formula & symmetry & system & functional & remark & result & experiment \\
\hline
α-cristobalite SiO2(101) with 4.9 single silanols per nm² & - & reaction O-Si(nPr)(OMe)2* + H → O-Si(nPr)(OMe)* + MeOH (ligand's removal by a hydrogen atom; following O-H* + Si(nPr)(OMe)3 → O-Si(nPr)(OMe)2* + MeOH; the grafted Si is bonded to one O of the surface), 1.63 nm² cell & r2SCAN+rVV10 & not checked against measurements & adsorption energy of the reactant before it reacts (negative values mean binding) -0.06 eV; overall reaction energy, from separated reactants to separated products 0.84 eV; reaction energy to the adsorbed product state, referenced to the separated reactants, before desorption 0.42 eV; energy required to desorb the gaseous product 0.43 eV & - \\
chlorine-assisted activation H$_{2}$* + Cl* → HCl* + H* on Rh(111) precovered with 4.0 Cl per nm² & - & simulation cell of 1.01 nm² in the surface plane & rev-vdW-DF2 & this method missed its lab check on clean surfaces' barriers; a stray imaginary mode, so a lower structure may lie near; DFT didn't follow the whole path; the clean surface's value is doubtful; it binds differently on the clean surface; the top lies below the separated reactants or products & transition-state destabilization relative to the clean surface, both energies referenced to the gas (positive = less stable) -0.54 eV & - \\
disordered RuO$_{2}$/Ru(0001) with 3.8 OH nm⁻², a stand-in for ruthenium's native oxide & - & reaction HfCl4 → HfCl3* + Cl* at a full inhibitor layer of (dimethylamino)trimethylsilane (bound by SiMe3(NMe2) + H* → SiC3H9* + C2H7N; 2.5 per nm²), less one molecule per cell,, surface cell area 1.57 nm², p = 10 Pa & transition-state theory on rev-vdW-DF2//r2SCAN+rVV10 & not checked against measurements; its electronic state is in doubt; one patch of a glass that a learned potential made; the product can fall back, so it assumes a further step that takes 1 s; with estimated vibrations & lg(r$_{net}$ / s⁻¹) per site, competing pathways excluded, T = 150 °C -5.8; lg(r$_{net}$ / s⁻¹) per site, competing pathways excluded, T = 250 °C -4.6; lg(r$_{net}$ / s⁻¹) per site, competing pathways excluded, T = 350 °C -3.9 & - \\
a-InGaZnO$_{4}$ (low density, 5.24 g/cc) & - & In atom (neighbours O at 2.12, 2.14, 2.16, 2.18, 2.26 and 2.42 Å; nearest metal In at 3.16 Å; 4.45 Å from the defect) at an O vacancy (charge +1; the missing O was bonded to 1 In, 1 Ga and 1 Zn; nearest metals In at 1.8 Å, Zn at 2.1 Å, Ga at 2.8 Å, In at 3.0 Å and Ga at 3.3 Å) & DFT (r2SCAN) & not checked against measurements; a learned potential made the glass; this method's Ga and In couplings were 30 to 70% too small in two measured radicals; the isotropic part lacks core polarization; this form is never the stable one in HSE06 & isotropic part of the ¹¹⁵In hyperfine tensor 84.2 MHz; principal ¹¹⁵In hyperfine coupling constant of least magnitude 83.2 MHz; second-strongest principal hyperfine coupling to the indium-115 nucleus 83.6 MHz; ¹¹⁵In hyperfine coupling tensor principal component (largest in magnitude) 85.9 MHz & - \\
B at the Mo/SiO$_{2}$ coincidence phase boundary, (110) plane of Mo against the O-terminated (0001) plane of α-quartz SiO$_{2}$ & - & solute in place of Mo, 1.5 Å away from the interface plane, areal density one solute per 1.19 nm², 17:6 cell matching, rotation angle 4.7°, SiO$_{2}$ in-plane strains of -0.9% and -4.3% & DFT (r2SCAN) & not checked against measurements; an idealized interface, with no sites tried inside the SiO2; the partner has distorted & solute segregation energy, referenced to an interstitial site in bulk Mo (negative values favour segregation) -1.52 eV & - \\
an antiparallel bilayer of SnSe2 in AbC AcB stacking & - & under a vertical pressure of 2 GPa, sites lettered from the bottom, anions in capitals & rev-vdW-DF2 & not checked against measurements; sensitive to the choice of valence shells & perpendicular distance between facing atomic planes of neighbouring layers 2.608 Å & - \\
gas-phase reaction Zn(OEt)2 → ZnH(OEt) + MeCHO & - & - & PBE0-D3(BJ) & - & absolute value of the TS imaginary frequency 588 cm-1; TS C-H bond distance (cleaving bond) 1.625 Å; TS Zn-O bond distance (cleaving bond) 2.017 Å; interatomic distance between zinc and hydrogen in the transition state, for the bond that forms 1.631 Å & - \\
Y-doped ferroelectric orthorhombic HfO$_{2}$ (Pca2_1, 12.5% of cation sites) with charge-compensating vacancies on 3.12% of the O sites and the dopants successively filling adjacent cation planes perpendicular to the a axis & - & uniform switching with interconversion of polar and spacer layers, Hf$_{28}$Y$_{4}$O$_{62}$ supercell, no external stress & DFT (r2SCAN) & the same calculation in r2SCAN+rVV10 missed its lab check; real films switch at far lower fields & intrinsic coercive field for forward switching, from the steepest slope of the energy path 9.9 MV/cm; intrinsic coercive field for backward switching, from the steepest slope of the energy path 8.4 MV/cm & - \\
single adatom of Ir at a step of type A (square microfacet) on Cu(111) & - & - & r2SCAN+rVV10 & this method missed its lab check on metal adatoms; one such structure, met by chance & adsorption energy from the free atom, once it has entered or rearranged the surface -6.531 eV & - \\
Al$_{3}$Ti & I4/mmm & site-exchange disorder, D0₂₂ structure, long-range order parameter S = 0.75, with 1 for perfect order and 0 for a random alloy & DFT (PBEsol) & - & DOS at E$_{F}$ 0.50 states/(eV atom); ΔE per atom with respect to the ideal crystal 0.104 eV/atom & - \\
Ti(CH3CH(CH3)O)3 adsorbed on Al-terminated γ-TiAl(110) & - & - & r2SCAN+rVV10//rev-vdW-DF2 & the same calculation in rev-vdW-DF2 missed its lab check; the slab's lower magnetic state isn't used & reaction energy to form it from solid titanium and gaseous CH$_{4}$, H$_{2}$O and H$_{2}$ 0.93 eV & - \\
Al(110) slab, initially bare, with O surface coverage of 1.1 atoms per square nanometre & - & reaction H2O(g) → O(surface) + H2(g), lateral cell area of 0.90 nm² & r2SCAN+rVV10 & this method missed its lab check & mean reaction energy between zero coverage and this coverage -1.77 eV & - \\
pristine Ru(0001) & - & surface Ru atom (bonded to 9 Ru, and to Cl and Mo of the adsorbate; 0.1 Å above the adsorbate-free surface's top heavy atom) beside reacted MoOCl4 (split into ClMoO (on Ru) and 3 × Cl (on Ru)), adsorption density 0.99 nm⁻² & PBEsol ΔSCF on r2SCAN+rVV10 geometries & its lab check passed, but had no case like this; other products may be lower & Fermi-referenced Ru 3d5/2 XPS binding energy calibrated to a single measured peak 279.92 eV; Ru 3d5/2 core-level shift with respect to the substrate line -0.07 eV & - \\
the gas-phase dissociative ionization e⁻ + TaCl4(OSiMe3) → TaCl3(OSiMe3)⁺ + Cl + 2 e⁻ & - & - & r2SCAN-D4//ωB97X-D3(BJ) & not checked against measurements & thermochemical reaction threshold ΔE(0 K) 10.11 eV & - \\
amorphous In-Zn oxide (In:Zn = 1:5) & - & O atom (bonded to 1 In and 3 Zn; 3.46 Å from the defect) at an O vacancy holding one H (charge +1; as H on metal; the missing O was bonded to 4 Zn; nearest metals Zn at 2.0 Å, Zn at 2.1 Å, Zn at 2.2 Å, Zn at 2.6 Å and Zn at 3.6 Å) & HSE06 on r2SCAN geometries & such values missed their lab check; a learned potential made the glass; includes a lasting rearrangement of the glass & C_Q(¹⁷O) 5.90 MHz & - \\
W$_{2}$B & I4/mcm & - & rev-vdW-DF2 & - & atomic volume 12 Å3/atom & volume = 12.26 Å³/atom (diffraction) \\
T-phase (P42/nmc) ZrO$_{2}$ (110) film with 3 layers of metal ions and vacuum on both sides & - & indices based on a 3.6 × 3.6 × 5.2 Å unit cell, bare surfaces & r2SCAN on r2SCAN+rVV10 geometries & not checked against measurements & ΔE$_{bulk}$ of the parent phase relative to the m-phase (P21/c) 79.8 meV per cation & - \\
O-site F dopant in amorphous InGaZnO (In/Ga/Zn = 1/3/6) & - & site: O, original coordination: 2 Ga (1.87, 1.95 Å) + 2 Zn (1.99, 2.33 Å), Fermi level: CBM, reference states: ½F$_{2}$ and ½O$_{2}$ & HISS & a learned potential made the glass; not checked against measurements; one site in one model & ΔE$_{f}$ (charge +1) 0.08 eV; ΔE$_{f}$ (charge -1) 0.43 eV & - \\
Si(100)-(2×1), with one H on each dimer atom & - & band of the skeletal bend at N bonded to two C and Hf (mixed with the skeletal bend at Hf bonded to five C, two N and Si; motion of the slab's own bonds; 2 modes per cell) at the reacting site after the step Si-H* + HfCp(NMe2)3 → Si-Hf(C5H5)(NMe2)2* + HNMe2, 1.2 nm² cell & DFT (PBEsol) & not checked against measurements; the product may have lower forms; less sure, as it couples to atoms that were held; rough, from few k-points & IR intensity per cell summed over both in-plane directions 14 km/mol & - \\
the aqueous cleavage of the Ga-N bond of [Ga(OH)3-NH2]⁻ (a cluster model of GaN in an alkali) by F⁻ & - & 3 further explicit waters, etchant at 1 mol/L, a path on which the metal first binds the new group & PBE0-D3(BJ)/SMD//B3LYP-D4 & this method missed its lab check; the change with temperature is unreliable; continuum solvation is poor at so high a charge; the metal has fewer neighbors than in many solids, so may react far more easily than its film; the metal may hold too few waters; ωB97M-V's barriers on metals are below measured ones & log10 of the pseudo-first-order Eyring rate constant per bond in s⁻¹ at 80 °C and 1 mol/L etchant 4.6 & - \\
IrO$_{2}$Br → IrOBr + O (gas phase) & - & - & B2GP-PLYP-D3(BJ)//ωB97X-D3(BJ) & not checked against measurements & bond dissociation energy at 0 K 5.22 eV & - \\
bare NiAl(110) surface & - & O atom (bonded to N, and to Al of the surface) of intact adsorbed NO, adsorption density 1.08 nm⁻² & r2SCAN ΔSCF on r2SCAN+rVV10 geometries & not checked against measurements & O 1s binding energy shift relative to O bonded to 2 H in gas-phase H$_{2}$O, with the work function of the adsorbate-free surface added -4.47 eV; initial-state contribution to ΔCEBE(O 1s) w.r.t. O bonded to 2 H in an isolated H$_{2}$O molecule, with the work function φ of the adsorbate-free slab added 1.36 eV; core-hole relaxation component of the oxygen 1s binding energy shift relative to O bonded to 2 H in an isolated H$_{2}$O molecule, vacuum-aligned by adding the work function of the adsorbate-free slab -5.83 eV & - \\
bare TiN(100) surface & - & reaction [C4H9S]* + Ru(EtCp)(dmpd) → dmpd* + [C4H9S]Ru(EtCp) (Ru(EtCp)(dmpd) = (2,4-dimethylpentadienyl)(ethylcyclopentadienyl)ruthenium) at a full inhibitor layer of butanethiol (bound by BuSH → C4H9S* + ½ H2; 5.6 per nm²), surface cell area 1.78 nm², p = 10 Pa & transition-state theory on rev-vdW-DF2//r2SCAN+rVV10 & not checked against measurements; from a constrained structure, not a true saddle; the reference layer relaxed to a lower form; with estimated vibrations & decadic logarithm of the rate coefficient in s⁻¹ for reaction out of the adsorbed state at 250 °C -69.3 & - \\
reaction Ir(EtCp)(CO)2* → Ir(EtCp)(CO)* + CO* on Ir(111) & - & - & harmonic transition-state theory on optB88-vdW//rev-vdW-DF2 & the same calculation in rev-vdW-DF2 missed its lab check on barriers & decadic logarithm of the forward rate coefficient in s⁻¹ at 200 °C 11.0; decadic logarithm of the forward rate coefficient in s⁻¹ at 300 °C 11.3; decadic logarithm of the forward rate coefficient in s⁻¹ at 400 °C 11.6; log10 of the reverse rate coefficient in s⁻¹ per surface site at 300 °C, for unit coverages of the reacting species 5.4; log10 of the reactive sticking coefficient at 300 °C 0.0 & - \\